First-principles data

Within TM, PtSi4C4Sn in P3m1 is found to have a calculated band gap of 0.00 eV.
Hg4SiGe3 in R3m was studied in r²SCAN, where its calculated band gap equals 0.00 eV.
RhZrLu₂ in P4/mmm (lattice parameters set to Hf₂ZrRh values) was studied in GGA-PBEsol, where its calculated band gap equals 0.00 eV.
Within HSE06+D3, TeBr₃ in Cm is found to have a calculated band gap of 2.93 eV.
Zn₄MgS₃Se₂ in R3m (under uniaxial strain of +3.6% in the [11̄00] direction) was studied in HSE06, where its calculated band gap equals 2.46 eV.
BaSr₄O₅ in I4/mmm was studied in HSE06, where its calculated band gap equals 3.67 eV.
Within HSE06, Al₃P₂As in Imm2 ((001)-plane biaxial strain: -1.6%) is found to have a calculated band gap of 2.01 eV.
Within optB88-vdW, radium telluride (RaTe) in Fm3̄m is found to have a calculated band gap of 1.86 eV.
CoCrNb in Imma was studied in HSE06, where its calculated band gap equals 0.00 eV.
Within rVV10, AlNiF₆ in C2/m (remark: doubtful: two programs disagree under rVV10) is found to have a calculated band gap of 0.46 eV.
Within rev-vdW-DF2, lithium orthoniobate (Li₃NbO₄) in I4/mmm (remark: doubtful: the run may have ended in a false, metastable or unconverged electronic or spin state) is found to have a calculated band gap of 0.00 eV.
C₂BiO₃ in C2/m ((100)-plane biaxial strain: -2.4%) was studied in GW (G0W0 from r²SCAN), where its calculated band gap equals 4.05 eV.
Hg₂SeTe in Pmn2₁ was studied in HSE06, where its calculated band gap equals 0.00 eV.
Within LDA, germanium dioxide (GeO₂) in Fddd is found to have a calculated band gap of 2.42 eV. As measured, GeO2 (rutile, P42/mnm) has a band gap of 4.68 eV (10 K, optical absorption).
TlRb₅C₂O₆F₂ in Pm was studied in HISS+SOC, where its calculated band gap equals 5.83 eV.
Within DD-RSH-CAM, CdBa₂TeO₆ in R3̄ ((0001)-plane biaxial strain: +1.2%) is found to have a calculated band gap of 4.18 eV. When unstrained CdBa2TeO6 (I4/m) is measured, the band gap is 3.3 eV (powder, diffuse reflectance).
Zn₃Al in Pm3̄m (lattice parameters set to AlPd₃ values) was studied in r²SCAN, where its calculated band gap equals 0.00 eV.
Within HSE06, palladium silicide (Pd₂Si) in Fm3̄m is found to have a calculated band gap of 0.00 eV. In experiments on Pd2Si (P-62m), the band gap is 0 eV (a metal, no gap).
Nb₃TaB₂C₂ in Cm was studied in GGA-PBEsol, where its calculated band gap equals 0.00 eV.
HfZrS2Te2 in Cm (+1% biaxial strain in the (100) plane) was studied in HISS, where its calculated band gap equals 0.71 eV.
Within GGA-PBEsol, HgBeS₂ in P4̄m2 (under uniaxial strain of -2.25% in the [001] direction) is found to have a calculated band gap of 1.11 eV.
Within PBEsol+U, BaSrCrTaO6 in F-43m (remark: not the ground state) is found to have a calculated band gap of 2.71 eV.
Cd6STe5 in P-3m1 was studied in HSE06, where its calculated band gap equals 0.00 eV.
Within HSE06, AlInLi₂Se₄ in I4̄ is found to have a calculated band gap of 3.20 eV.
HfBa₂S₄ in I4/mmm was studied in HLE16, where its calculated band gap equals 1.11 eV.
Within r²SCAN+rVV10, Ge2STeSe2 in Cm is found to have a calculated band gap of 0.90 eV.
Within r²SCAN, Cd₄SSe₃ in Pm is found to have a calculated band gap of 1.16 eV.
Ga₉Mo₂Ti in Fmmm (lattice parameters set to TiMo₂Al₉ values) was studied in LDA, where its calculated band gap equals 0.00 eV.
Within DD-PBE0, rhombohedral barium titanate (uniaxial [112̄0] strain of +1.5%, laterally clamped) is found to have a calculated band gap of 3.87 eV. In experiments on unstrained BaTiO3 (tetragonal, P4mm), the band gap is 3.2 eV.
Within optB88-vdW, Pd₃Ca₂ in Immm is found to have a calculated band gap of 0.00 eV.
MnCuAgSiTe₄ in I4̄ was studied in HSE06, where its calculated band gap equals 1.31 eV.
Within PBEsol+SOC, Cu₄NbLi in F4̄3m is found to have a calculated band gap of 0.00 eV.